Relaxed structures from a DFT study of In on Si's site in Si3N4 (P63/m)

They can include metastable forms and reference structures, such as a clean host or a free molecule. Learned potentials proposed many of the starting structures, and made any amorphous part.

A periodic cell (InN48Si35, charge +1), relaxed in DD-RSH-CAM with forces of up to 0.12 eV/Å left:
84
Lattice="3.8028 -6.5866 5.8122 -7.6055 0 5.8122 -3.8028 -6.5866 -5.8122" pbc="T T T"
N -2.813 -8.762 -2.172
N -2.409 -4.554 -2.202
Si -1.501 -7.672 -2.124
N -6.277 -6.438 -2.125
Si -4.038 -3.951 -2.115
N -1.193 -11.107 -0.928
N -1.592 -6.676 -0.754
N -1.409 -1.955 -0.755
Si -3.627 -9.311 -0.726
N -5.196 -8.575 -0.7
N -8.979 -6.826 -0.736
Si -6.19 -5.45 -0.71
Si -1.615 -4.958 -0.731
N -4.784 -4.441 -0.65
Si -1.492 -7.644 0.626
N -2.779 -8.794 0.723
Si -6.022 -8.093 0.748
Si -8.991 -7.737 0.736
N -3.805 -2.196 0.71
Si -2.224 -1.511 0.724
In -0.288 -10.562 0.774
N -7.606 -8.777 0.82
N -6.189 -6.379 0.756
N -2.401 -4.558 0.753
Si -3.998 -3.904 0.768
N -1.378 -6.81 2.117
Si -2.523 -12.068 2.245
N -3.871 -10.99 2.168
Si -3.605 -9.297 2.192
N -5.213 -8.561 2.216
N -8.958 -6.826 2.226
Si -6.196 -5.413 2.188
Si 1.387 -5.397 2.2
Si -9.126 -5.073 2.2
Si -1.57 -5.057 2.175
N -7.557 -4.38 2.229
N -4.799 -4.417 2.198
N 0.009 -4.371 2.19
Si -7.404 -2.67 2.163
Si 0.189 -2.656 2.171
N -1.392 -1.964 2.184
N -1.201 -11.065 2.456
N -0.025 -8.82 3.518
N -2.783 -8.753 3.606
Si 1.555 -8.127 3.584
Si -1.383 -7.757 3.589
N 1.306 -6.427 3.582
N -2.437 -4.66 3.622
Si -4.003 -3.925 3.635
N -3.81 -2.225 3.634
N -6.624 -2.135 3.617
Si -5.181 -1.172 3.623
N -6.227 -11.204 3.651
Si -7.832 -10.607 3.671
Si -5.915 -8.025 3.686
N -6.187 -6.344 3.657
Si -2.231 -1.545 3.651
N -7.605 -8.707 4.235
N -3.74 -10.981 5.043
Si -5.313 -11.687 5.085
Si -3.52 -9.282 5.074
N -5.057 -8.496 5.069
N -1.409 -6.824 5.057
Si 1.272 -5.499 5.052
Si -6.227 -5.356 5.091
Si -1.634 -5.106 5.083
N -4.823 -4.367 5.088
N -0.068 -4.419 5.09
N -7.612 -4.346 5.097
Si -7.416 -2.625 5.074
N -7.58 -8.554 5.803
Si -5.912 -7.99 6.441
N -6.015 -11.279 6.544
N -2.767 -8.776 6.541
Si -1.376 -7.75 6.528
N -6.151 -6.304 6.539
N -2.469 -4.658 6.532
Si -4.011 -3.9 6.537
N -6.611 -2.137 6.537
N 1.364 -6.382 6.555
N -5.228 -8.559 7.919
N -1.412 -6.805 7.984
Si -1.634 -5.089 7.985
N -4.812 -4.347 7.994

A periodic cell (InN48Si35, charge +1, net moment 2 μB), relaxed in HSE06:
84
Lattice="3.8028 -6.5866 5.8122 -7.6055 0 5.8122 -3.8028 -6.5866 -5.8122" pbc="T T T"
N -2.793 -8.754 -2.172
N -2.388 -4.585 -2.172
N -6.285 -6.441 -2.126
Si -4.018 -3.968 -2.117
N -1.138 -11.112 -0.986
Si -3.591 -9.294 -0.729
N -5.166 -8.568 -0.711
N -8.998 -6.813 -0.737
N -1.454 -6.749 -0.734
Si -6.185 -5.46 -0.711
Si -1.572 -5.017 -0.71
N -4.781 -4.452 -0.658
N -1.386 -1.965 -0.747
In -0.336 -10.512 0.728
N -7.593 -8.779 0.742
N -2.752 -8.795 0.731
N 0.044 -8.496 0.731
Si -6.002 -8.114 0.736
Si -8.97 -7.746 0.729
Si -1.478 -7.622 0.735
N -6.194 -6.391 0.748
N -2.391 -4.577 0.744
N -3.796 -2.199 0.7
Si -2.207 -1.515 0.721
Si -3.987 -3.912 0.757
Si -2.499 -12.085 2.232
Si -5.416 -11.666 2.151
N -3.837 -10.994 2.169
Si -3.592 -9.29 2.189
N -5.175 -8.566 2.191
N -8.986 -6.817 2.204
N -1.464 -6.75 2.199
Si -6.174 -5.447 2.191
Si 1.399 -5.397 2.176
Si -1.572 -5.02 2.199
N -7.544 -4.391 2.221
N -4.792 -4.423 2.188
N 0.019 -4.368 2.184
Si -7.366 -2.674 2.184
Si 0.214 -2.652 2.178
N -1.374 -1.963 2.18
Si -9.092 -5.104 2.26
N -1.132 -11.134 2.436
N -0.019 -8.822 3.537
N -6.211 -11.205 3.619
Si -7.815 -10.53 3.575
N -2.787 -8.758 3.629
Si -5.999 -8.106 3.646
Si 1.577 -8.132 3.603
Si -1.39 -7.742 3.62
N -6.181 -6.385 3.647
N 1.311 -6.434 3.565
N -2.418 -4.595 3.639
Si -3.998 -3.909 3.625
N -6.583 -2.158 3.631
N -3.8 -2.208 3.613
Si -2.211 -1.549 3.648
Si -5.168 -1.167 3.615
N -7.601 -8.792 3.741
Si -9 -7.754 3.662
Si -5.294 -11.693 5.003
Si 1.306 -5.493 5.027
N -3.745 -10.976 5.052
Si -3.563 -9.263 5.082
N -5.159 -8.566 5.097
N -1.405 -6.806 5.074
Si -6.199 -5.388 5.069
Si -1.609 -5.079 5.083
N -7.586 -4.366 5.089
N -4.816 -4.37 5.055
N -0.032 -4.41 5.09
Si -7.392 -2.647 5.082
N -5.99 -11.281 6.539
N -2.772 -8.771 6.538
Si -5.892 -7.976 6.534
Si -1.368 -7.747 6.528
N 1.389 -6.383 6.534
N -6.091 -6.293 6.522
N -2.449 -4.637 6.521
Si -4.009 -3.905 6.503
N -6.591 -2.141 6.537
N -4.809 -4.381 7.939
N -5.161 -8.571 7.972
N -1.405 -6.801 7.979

A periodic cell (InN48Si35, charge +1, net moment 2 μB), relaxed in DD-RSH-CAM:
84
Lattice="3.8028 -6.5866 5.8122 -7.6055 0 5.8122 -3.8028 -6.5866 -5.8122" pbc="T T T"
N -2.798 -8.756 -2.173
N -2.385 -4.59 -2.171
N -6.282 -6.435 -2.124
Si -4.016 -3.966 -2.115
N -1.138 -11.108 -0.991
Si -3.598 -9.294 -0.731
N -5.169 -8.566 -0.712
N -9.002 -6.819 -0.736
N -1.454 -6.755 -0.735
Si -6.18 -5.454 -0.708
Si -1.569 -5.022 -0.708
N -4.776 -4.448 -0.656
N -1.39 -1.962 -0.746
In -0.354 -10.505 0.728
N -7.591 -8.779 0.739
N -2.754 -8.797 0.731
N 0.046 -8.487 0.731
Si -6.003 -8.108 0.735
Si -8.972 -7.754 0.728
Si -1.489 -7.617 0.735
N -6.188 -6.387 0.749
N -2.388 -4.584 0.745
N -3.795 -2.199 0.704
Si -2.21 -1.509 0.722
Si -3.981 -3.912 0.758
Si -2.496 -12.078 2.235
N -3.837 -10.995 2.168
Si -3.599 -9.291 2.191
N -5.179 -8.563 2.192
N -8.991 -6.823 2.202
N -1.463 -6.756 2.2
Si -6.169 -5.441 2.19
Si 1.404 -5.39 2.176
Si -1.569 -5.026 2.201
N -7.544 -4.391 2.213
N -4.787 -4.419 2.189
N 0.02 -4.368 2.184
Si -7.369 -2.675 2.183
Si 0.207 -2.652 2.178
N -1.378 -1.959 2.18
Si -9.081 -5.115 2.272
N -1.132 -11.129 2.442
N -0.019 -8.823 3.538
N -6.207 -11.209 3.618
Si -7.812 -10.529 3.574
N -2.793 -8.76 3.629
Si -6.004 -8.102 3.646
Si 1.572 -8.128 3.603
Si -1.392 -7.75 3.623
N -6.18 -6.379 3.647
N 1.316 -6.43 3.564
N -2.414 -4.6 3.639
Si -3.992 -3.908 3.625
N -6.588 -2.161 3.631
N -3.799 -2.208 3.615
Si -2.214 -1.543 3.648
Si -5.171 -1.173 3.615
N -7.601 -8.792 3.739
Si -9.002 -7.762 3.66
Si -5.284 -11.703 4.991
Si 1.309 -5.487 5.024
N -3.746 -10.976 5.061
Si -3.567 -9.263 5.083
N -5.163 -8.563 5.098
N -1.405 -6.811 5.075
Si -6.195 -5.381 5.067
Si -1.606 -5.084 5.082
N -7.586 -4.367 5.089
N -4.809 -4.37 5.055
N -0.032 -4.41 5.088
Si -7.399 -2.647 5.082
N -5.997 -11.299 6.539
N -2.777 -8.769 6.538
Si -5.882 -7.962 6.534
Si -1.371 -7.752 6.529
N 1.393 -6.377 6.533
N -6.089 -6.285 6.521
N -2.444 -4.64 6.52
Si -4.002 -3.905 6.502
N -6.595 -2.145 6.537
N -4.802 -4.38 7.937
N -5.167 -8.57 7.97
N -1.404 -6.806 7.98
Si -1.61 -5.085 7.961
